Calculated properties

(010)-oriented monoclinic Ge5STe4 surface [Cm, No. 8], film thickness 6.1 Å / GGA-PBEsol / theoretical band gap Eg: 0.44 eV
TaNS [P4/nmm] / HSE / theoretical band gap Eg: 0.90 eV
orthorhombic Lu2Al2GeSi [Imm2, No. 44] / RPBE+D3 / theoretical band gap Eg: 0.00 eV
(010)-oriented monoclinic BaSrF2I2 surface [P2_1/m, No. 11], film thickness 9.1 Å / HSE06@PBE / theoretical band gap Eg: 5.17 eV
trigonal PtAu2Cu9 [P-3m1, No. 164] / GGA-PBE / theoretical band gap Eg: 0.00 eV
(111)-oriented bcc molybdenum surface, film thickness 10.0 Å / LDA / theoretical band gap Eg: 0.00 eV; vs experiment: bulk Mo (Im-3m): band gap = 0 eV (a metal, no gap)
(101)-oriented rutile magnesium fluoride surface [P4_2/mnm, No. 136], film thickness 10.3 Å / LAK / theoretical band gap Eg: 6.84 eV; vs experiment: bulk MgF2 (P42/mnm): band gap = 12.4 eV (reflectance)
monoclinic Th3B2C3 [P2/m, No. 10] / GGA-PBEsol / theoretical band gap Eg: 0.00 eV
rhombohedral LaYScAlO6 [R3, No. 146] / GGA-PBEsol / theoretical band gap Eg: 4.45 eV
magnesium aluminum oxide spinel [Fd-3m, No. 227] / GGA-PBEsol / theoretical band gap Eg: 5.22 eV
monoclinic Mn3Co3S2O4 [C2/m, No. 12] / GGA-PBE / theoretical band gap Eg: 0.00 eV
Mg2SnSiN4 [I-4] / HSE / theoretical band gap Eg: 3.43 eV
GeSiO4 [Pc], (010) surface, 15.3 Å film / PBE0@PBE / theoretical band gap Eg: 4.22 eV
monoclinic MgCdW2O8 [P2, No. 3] / GGA-PBE / theoretical band gap Eg: 3.16 eV
Cs2MoTlF6 [Fm-3m] / HSE06@PBE / theoretical band gap Eg: 3.46 eV
CoCrSi2 [P21], (001) surface, 4.5 Å film / r²SCAN / theoretical band gap Eg: 0.00 eV
Sc2Sb2SeTe5 [Cm], (010) surface, 8.0 Å film / HSE (remark: doubtful: the step to a band edge, which was taken from another method's bands, may not hold here) / theoretical band gap Eg: 0.74 eV
monoclinic HfZr2Se5Te [Cm, No. 8] / GGA-PBE / theoretical band gap Eg: 0.00 eV
(101)-oriented L10 PdPt surface, film thickness 11.4 Å / GGA-PBEsol / theoretical band gap Eg: 0.00 eV
trigonal Ga2TeSe [P3m1, No. 156], sheet, 4 ML / PBE+D4 / theoretical band gap Eg: 0.65 eV; vs experiment: GaTe0.5Se0.5 (alloy, monoclinic, C2/m): band gap = 1.8 eV (nanostructure, photoluminescence)
Sb2O2BrI [P4mm], sheet, 2 layers / HSE / theoretical band gap Eg: 1.77 eV
rhombohedral Y4Hf3ZrO14 [R-3m, No. 166] / HSE06@PBE / theoretical band gap Eg: 4.86 eV
calcium diantimonide, (010) film, roughly 9 Å in thickness, outermost Ca sites occupied by Eu / HSE03 / theoretical band gap Eg: 0.00 eV
(11-20)-oriented rhombohedral InAl4P3As2 surface [R3m, No. 160], film thickness 4.0 Å / GGA-PBE / theoretical band gap Eg: 2.07 eV
(11-20)-oriented N-phase sodium niobium oxide surface, film thickness 5.5 Å / PBE0@PBE / theoretical band gap Eg: 5.88 eV; vs experiment: bulk NaNbO3 (Pbcm): band gap = 3.4 eV (photoconductivity)
(10-10)-oriented rhombohedral MoRe surface [R-3m, No. 166], film thickness 5.6 Å / GGA-PBEsol / theoretical band gap Eg: 0.00 eV; vs experiment: bulk MoRe (phase not stated): band gap = 0 eV (a metal, no gap)
InGa3TeS3 [P3m1] / PBE+D3(BJ) / theoretical band gap Eg: 0.21 eV
monoclinic Sn2Ge4Se3Te3 [Cm, No. 8] / HSE06@PBE / theoretical band gap Eg: 0.46 eV
trigonal HfSSe [P3m1, No. 156], sheet, 4 ML / HSE06@PBE / theoretical band gap Eg: 1.35 eV
Ga2AlPAs2 [P3m1], (11-20) surface, 4.0 Å film / HSE06@PBE / theoretical band gap Eg: 2.53 eV
(010)-oriented orthorhombic Ge2N2O surface [Cmc2_1, No. 36], film thickness 8.8 Å / WC / theoretical band gap Eg: 1.70 eV
NbMo [Cmmm], (100) surface, 8.0 Å film / AM05 / theoretical band gap Eg: 0.00 eV